Calculated properties

compound, system, functional, computed bandgap [eV], observed
rhombohedral chromium(III) chloride, -1.5% uniaxial strain along [11-20], vdW-DF-C09, 1.54, "unstrained CrCl3 (R-3): optical gap 1.76 eV (single crystal, low-temperature absorbance)"